strontium cobalt arsenide SrCo$_{2}$As$_{2}$ (space group I4/mmm) by MACE-MPA-0 (machine-learned potential) → E$_{form}$ -0.6 eV atom⁻¹
tungsten molybdenum sulfide WMoS$_{4}$ (space group Cm) by GLLB-SC (remark: doubtful) → electron effective mass m* 0.60 m_0
calcium cobalt oxide CaCo$_{11}$O$_{16}$ (space group P-4m2) by PBE+U → net magnetic moment μ 0.1 μB/atom
Co$_{3}$PdGeSi$_{3}$ (space group R3) by PBE+rVV10L (remark: doubtful: it includes the strain energy of another functional's geometry) → E$_{form}$ -0.4 eV atom⁻¹
Hf$_{2}$Sb$_{2}$TeSe (space group P2$_{1}$/m), external pressure of 3 GPa by r²SCAN → ρ 9.037 g/cm^3, average nearest-neighbor distance 2.808 Å, average distance from the Hf site to its 9 nearest neighbors 3.015 Å
zirconium titanium nitride ZrTiN$_{2}$ (space group P4/mmm), biaxially strained by -0.8% in the (001) plane by PBEsol → cell volume per atom 11 Å3/atom
SnSi$_{7}$Ge$_{8}$ (space group Cm) by PBE → shortest Ge–X distance (X in the first shell) 2.393 Å, maximum distance from Ge to its first-shell neighbors 2.639 Å
intermetallic MnPtNi$_{6}$ (space group Fm-3m), under uniaxial strain of -0.75% in the [001] direction by PBEsol (remark: doubtful) → near-E$_{F}$ spin polarization -46.15 %
graphite (C) (space group P6$_{3}$/mmc), biaxially strained by -1% in the (0001) plane by optB88-vdW → energy relative to the unstrained structure 6.719 meV per atom, average in-plane normal stress (+ tensile, − compressive) -12.67 GPa
AuGa (space group Pnma) by PBEsol → unit cell dimension a 6.054 Å, unit-cell edge length b 3.633 Å, unit-cell parameter c 6.318 Å, ρ 12.75 g/cm^3, average nearest-neighbor distance 2.598 Å [experiment: a = 6.267, b = 3.421, c = 6.397 Å (diffraction, on the paper's own axes)]
indium gallium aluminum arsenide In$_{2}$GaAlAs$_{4}$ (space group Pmm2), biaxially strained by -2.4% in the (100) plane by PBEsol → maximum distance from In to its first-shell neighbors 2.595 Å, strain along the (100) plane normal 1.816 %
indium gallium aluminum nitride In$_{2}$GaAl$_{3}$N$_{6}$ (space group Cm), under uniaxial strain of +2.4% in the [100] direction by PBEsol (remark: doubtful) → harmonic average of the effective mass of holes over crystal directions 0.549 m_0
hafnium tantalum silicide HfTaSi$_{2}$ (space group P4/mmm) by PBEsol → E$_{form}$ -0.3 eV atom⁻¹
In$_{7}$AlP$_{7}$As (space group Pm) by r²SCAN → calculated E$_{g}$^dir 1.071 eV
W3Ge2Si4 (space group Fmm2), +2.4% uniaxial strain along [010] by PBEsol → calculated bandgap energy 0.0 eV
intermetallic Ti$_{2}$GaAl (space group Pmmm), biaxially strained by -1% in the (001) plane by PBEsol → average DOS within approximately ±0.2 eV of the Fermi level 0.836 states/eV per atom